First-principles data

monoclinic FeNbO$_4$ [C2/m]; B3LYP (remark: not the ground state); calculated maximum bandgap in the neighbourhood of the Fermi energy 2.842 eV; calculated highest occupied to lowest unoccupied eigenvalue gap 2.842 eV; highest spin moment of any atom 4.082 μB; vs measured: FeNbO4 (alloy, Pbcn): band gap 2.08 eV (photoelectrochemical spectral response)
monoclinic W$_2$SeTe$_3$ [Cm]; hybrid DFT (HSE06); calculated maximum bandgap in the neighbourhood of the Fermi energy 1.265 eV; calculated highest occupied to lowest unoccupied eigenvalue gap 1.265 eV
orthorhombic InGa$_3$PAs$_3$ [Pmm2], Si$_\text{Ga}$ center (next to 3 As and 1 P), 1/12 substitution; hybrid DFT (HSE06); calculated maximum bandgap in the neighbourhood of the Fermi energy 1.071 eV; calculated highest occupied to lowest unoccupied eigenvalue gap 0.000 eV
monoclinic Cs$_3$IrF$_6$ [C2/m]; HSE03; calculated maximum bandgap in the neighbourhood of the Fermi energy 4.394 eV; calculated highest occupied to lowest unoccupied eigenvalue gap 4.394 eV
In2GaAlN4 [P-42m], Sn substituting for Ga, 1 in 4; DFT (r2SCAN); calculated maximum bandgap in the neighbourhood of the Fermi energy 0.939 eV; calculated highest occupied to lowest unoccupied eigenvalue gap 0.000 eV
K2PbCr2O8 [R-3m]; DD-r²SCANH; calculated maximum bandgap in the neighbourhood of the Fermi energy 4.775 eV; calculated highest occupied to lowest unoccupied eigenvalue gap 4.775 eV
tetragonal Ca$_6$ZrSe$_8$ [I4/mmm], P$_\text{Se}$ center (6-fold site), 1/16 substitution; DFT-PBEsol; calculated maximum bandgap in the neighbourhood of the Fermi energy 1.327 eV; calculated highest occupied to lowest unoccupied eigenvalue gap 0.000 eV
orthorhombic NaScP$_2$S$_6$ [Fdd2], Ge$_\text{P}$ center, dopant: Ge, 25%; TPSS; calculated maximum bandgap in the neighbourhood of the Fermi energy 2.359 eV; calculated highest occupied to lowest unoccupied eigenvalue gap 0.000 eV
triclinic Ag$_2$W$_2$O$_7$ [P$\bar{1}$], vanadium-for-W substitution (5-fold site), 1/8 substitution; vdW-DF2; calculated maximum bandgap in the neighbourhood of the Fermi energy 1.522 eV; calculated highest occupied to lowest unoccupied eigenvalue gap 0.000 eV
CsPS3 [Immm], neutral S vacancy (5-fold site), 40-atom cell; DFT (r2SCAN); calculated maximum bandgap in the neighbourhood of the Fermi energy 2.034 eV; calculated highest occupied to lowest unoccupied eigenvalue gap 2.034 eV
triclinic BiTaO$_4$ [P$\bar{1}$], As$_\text{Bi}$ center (site 1 of 2), 1/4 substitution; DD-RSH-CAM; calculated maximum bandgap in the neighbourhood of the Fermi energy 4.763 eV; calculated highest occupied to lowest unoccupied eigenvalue gap 4.763 eV; vs measured: undoped BiTaO4 (P-1): band gap 3.06 eV (powder, UV-vis diffuse reflectance)
tetragonal Rb$_3$AuBr$_2$ [I4/mmm], Cs$_\text{Rb}$ center (next to 4 Au and 2 Br), 1/15 substitution; hybrid DFT (HSE06); calculated maximum bandgap in the neighbourhood of the Fermi energy 3.425 eV; calculated highest occupied to lowest unoccupied eigenvalue gap 3.425 eV
tetragonal CdZnI$_4$ [P$\bar{4}$m2]; HSE06+D3(BJ); calculated maximum bandgap in the neighbourhood of the Fermi energy 3.271 eV; calculated highest occupied to lowest unoccupied eigenvalue gap 3.271 eV
15R-SiC, Se$_\text{Si}$ center (site 3 of 5), 1/35 substitution; DFT (r2SCAN); calculated maximum bandgap in the neighbourhood of the Fermi energy 1.748 eV; calculated highest occupied to lowest unoccupied eigenvalue gap 0.072 eV; vs measured: undoped SiC (15R, R3m): band gap 3.02 eV (0 K)
monoclinic Rb$_2$Po$_3$ [Cc], neutral V$_\text{Rb}$ center (site 1 of 2), 30 atoms per supercell; DFT (r2SCAN); calculated maximum bandgap in the neighbourhood of the Fermi energy 0.427 eV; calculated highest occupied to lowest unoccupied eigenvalue gap 0.000 eV
rhombohedral MgZn$_6$Se$_7$ [R3m], neutral V$_\text{Se}$ center (site 1 of 7), 42 atoms per supercell; DFT-PBEsol; calculated maximum bandgap in the neighbourhood of the Fermi energy 1.454 eV; calculated highest occupied to lowest unoccupied eigenvalue gap 1.454 eV
zircon ScVO$_4$, Ir$_\text{Sc}$ center, 1/6 substitution; RS-DDH; calculated maximum bandgap in the neighbourhood of the Fermi energy 2.958 eV; calculated highest occupied to lowest unoccupied eigenvalue gap 2.958 eV; vs measured: undoped ScVO4 (I41/amd): optical gap 3.49 eV (77 K, lowest band of the luminescence excitation spectrum)
monoclinic Mo$_3$Re$_2$S$_7$Te$_3$ [Cm]; hybrid DFT (HSE06); calculated maximum bandgap in the neighbourhood of the Fermi energy 0.591 eV; calculated highest occupied to lowest unoccupied eigenvalue gap 0.591 eV
Rb2AgBiCl6 [I4/m], O substituting for Cl (4-fold site), 1 in 18; r²SCAN+D4 (remark: doubtful); calculated maximum bandgap in the neighbourhood of the Fermi energy 2.381 eV
tetragonal CaMoO$_4$ [I4$_1$/amd], neutral V$_\text{Ca}$ center, 48 atoms per supercell; hybrid DFT (HSE06); calculated maximum bandgap in the neighbourhood of the Fermi energy 4.123 eV; calculated highest occupied to lowest unoccupied eigenvalue gap 0.805 eV; total spin moment per cell 2 μB; highest spin moment of any atom 0.461 μB; vs measured: undoped CaMoO4 (tetragonal scheelite, I41/a): band gap 3.79 eV (powder, UV-vis diffuse reflectance)
monoclinic MgCd$_5$SeTe$_5$ [Pm], S$_\text{Te}$ center (site 1 of 5), 1/10 substitution; DFT (r2SCAN); calculated maximum bandgap in the neighbourhood of the Fermi energy 1.129 eV; calculated highest occupied to lowest unoccupied eigenvalue gap 1.129 eV
InAl3P4 [Pc], neutral Al-on-In antisite, 32-atom cell; HSE12; calculated maximum bandgap in the neighbourhood of the Fermi energy 2.825 eV; calculated highest occupied to lowest unoccupied eigenvalue gap 2.825 eV
orthorhombic Al$_4$GeSiO$_{10}$ [Amm2]; HISS; calculated maximum bandgap in the neighbourhood of the Fermi energy 7.488 eV; calculated highest occupied to lowest unoccupied eigenvalue gap 7.488 eV
monoclinic Ga$_3$Al$_2$BAs$_6$ [C2]; BEEF-vdW; calculated maximum bandgap in the neighbourhood of the Fermi energy 1.084 eV; calculated highest occupied to lowest unoccupied eigenvalue gap 1.084 eV
Ca2SnSe4 [Cmmm], neutral Se vacancy (4-fold site), 28-atom cell; BEEF-vdW; calculated maximum bandgap in the neighbourhood of the Fermi energy 0.557 eV; calculated highest occupied to lowest unoccupied eigenvalue gap 0.406 eV
ilmenite-type CuVO3 [R-3], Ta substituting for Cu, 1 in 8; hybrid DFT (HSE06); calculated maximum bandgap in the neighbourhood of the Fermi energy 0.696 eV; calculated highest occupied to lowest unoccupied eigenvalue gap 0.696 eV; total spin moment per cell 4 μB; highest spin moment of any atom 1.053 μB
stannite-type Cu2ZnGeS4, Cd_{Ge}, substitution level 1/4; hybrid DFT (HSE06); calculated maximum bandgap in the neighbourhood of the Fermi energy 1.031 eV; calculated highest occupied to lowest unoccupied eigenvalue gap 0.000 eV; highest spin moment of any atom 0.120 μB; vs measured: undoped Cu2ZnGeS4 (stannite, I-42m): band gap 2.25 eV (300 K, direct)
Fe-langasite Sr$_3$Fe$_3$Si$_2$SbO$_{14}$, Mn$_\text{Fe}$ center, 1/6 substitution; sX-LDA (remark: not the ground state); calculated maximum bandgap in the neighbourhood of the Fermi energy 3.331 eV; calculated highest occupied to lowest unoccupied eigenvalue gap 3.331 eV; total spin moment per cell 29 μB; highest spin moment of any atom 4.497 μB
tetragonal AgHg$_2$GaTe$_4$ [I$\bar{4}$2m], P$_\text{Te}$ center, 1/16 substitution; hybrid DFT (HSE06); calculated maximum bandgap in the neighbourhood of the Fermi energy 0.581 eV; calculated highest occupied to lowest unoccupied eigenvalue gap 0.000 eV
1T-TiS2 [P-3m1], Sn substituting for Ti, 1 in 9; HSE06+D3(BJ); calculated maximum bandgap in the neighbourhood of the Fermi energy 0.517 eV; calculated highest occupied to lowest unoccupied eigenvalue gap 0.517 eV; vs measured: undoped TiS2 (1T, P-3m1): band gap 0.17 eV
scheelite-type SrMoO4 [I41/a], V substituting for Sr, 1 in 8; hybrid DFT (HSE06); calculated maximum bandgap in the neighbourhood of the Fermi energy 2.747 eV; calculated highest occupied to lowest unoccupied eigenvalue gap 2.747 eV; total spin moment per cell 3 μB
monoclinic K$_2$MoO$_3$S [C2/m], neutral Mo$_\text{i}$ center, 28 atoms per supercell; hybrid DFT (HSE06); calculated maximum bandgap in the neighbourhood of the Fermi energy 1.624 eV; calculated highest occupied to lowest unoccupied eigenvalue gap 0.755 eV; total spin moment per cell 2 μB